According to GGA-PBEsol, Co2Pt3Ni2 (I4mm) (ε = +2.4% along [110], all other strain components zero) has a magnetic moment per atom of 0.9 μ_B/atom.
According to HSE, CrPtPd6 (P4/mmm) has a magnetic moment per atom of 0.3 μ_B/atom.
At the r²SCAN level, CaMn2O3 (Immm) shows a magnetic moment per atom of 1.7 μ_B/atom.
At the r²SCAN level, MnFe5Pt6 (Cmmm) (remark: not the ground state) shows a magnetic moment per atom of 1.9 μ_B/atom.
According to vdW-DF-cx, Co4Ni (Immm) ((100) biaxial strain, ε = -2%) has a magnetic moment per atom of 1.4 μ_B/atom.
At the GGA-PBEsol level, Ti4ZrFe5 (P4/mmm) (lattice fixed to that of Hf4ZrFe5) shows a magnetic moment per atom of 0.0 μ_B/atom.
At the TM level, URhAl (P-62m) shows a magnetic moment per atom of 0.7 μ_B/atom. Experimentally, it has a saturation moment per atom of 0.35 μB (single crystal, 2 K, SQUID magnetometry).
According to r²SCAN, FeCo2Ga (Fm-3m) has a magnetic moment per atom of 1.3 μ_B/atom. Experiment gives FeCo2Ga (Fm-3m) a saturation moment per atom of 1.292 μB.